Calculated properties

D022 titanium trialuminide
functional: r2SCAN
volume per atom: 15.6 Å³ per atom

NaNGeO (R3m, No. 160)
functional: PBE
effective mass of electrons: 0.35 m0

BeSO4 (beryllium sulphate) (I-4, No. 82)
functional: PBEsol
formation energy: -1.96 eV/atom
experiment: formation enthalpy = -288.05 kcal/mol (α, 298 K)

Pt (platinum), at 5 GPa
functional: SevenNet-0 (machine-learned potential)
volume per atom: 15.5 Å³ per atom
experiment: Pt (Fm-3m) at ambient pressure: volume = 15.08 Å³/atom (diffraction)

WMoC (I-4m2)
functional: PET-MAD-S 1.6 (machine-learned potential)
G_Hill: 141.1 GPa
E_VRH: 365.5 GPa
elastic stiffness constant C11: 617.8 GPa
elastic stiffness constant C12: 133.0 GPa
elastic stiffness constant C13: 179.9 GPa
elastic stiffness constant C33: 467.1 GPa

ordered Hf0.5Ti0.5N (P4/mmm, No. 123), 1 + 1 superlattice
functional: r2SCAN
volume per atom: 10.7 Å³ per atom

ZnO (zinc(II) oxide) (F-43m, No. 216), +2% biaxial strain in the (001) plane, other dimensions held
functional: PBE0@PBE
calculated band-gap energy: 3.05 eV
experiment: unstrained ZnO (zinc blende, F-43m): band gap = 3.27 eV

HfTaN2 (P-6m2)
functional: r2SCAN
remark: without LO-TO splitting
highest optical phonon frequency at Γ: 655 cm⁻¹

T2-MgAl2C2 (P-3m1, No. 164)
functional: GW (G₀W₀@PBE)
calculated band-gap energy: 2.34 eV

smithsonite (zinc(II) carbonate)
functional: PBEsol
calculated band-gap energy: 3.65 eV

In2AlNP2 (Imm2, No. 44), on the lattice of Ga2AlNP2
functional: RPBE
calculated band-gap energy: 0.68 eV

rock-salt ScAs (Fm-3m), +2.4% biaxial strain in the (001) plane
functional: WC
c-axis resistivity–mean free path product: 38.28 10⁻¹⁶ Ω m²

ordered Sc0.5In0.5N (R-3m, No. 166)
functional: r2SCAN+rVV10
volume per atom: 12.0 Å³ per atom

TaMo5Pt2 (P-4m2)
functional: PBEsol
compression modulus: 277 GPa

ordered Zr0.5Hf0.5C (P-6m2, No. 187)
functional: r2SCAN
formation energy: -0.89 eV/atom

B1 tantalum monocarbide, +3.6% uniaxial strain along [001]
functional: PBEsol
calculated density: 14.27 g/cm3
average nearest-neighbor distance ⟨dNN⟩: 2.209 Å
minimum first-shell distance around Ta: 2.209 Å
maximum first-shell Ta–neighbour separation r_max: 2.300 Å
mean ε_trans: -0.495 %
experiment: unstrained TaC (NaCl type, Fm-3m): density = 14.5 g/cm³ (X-ray density)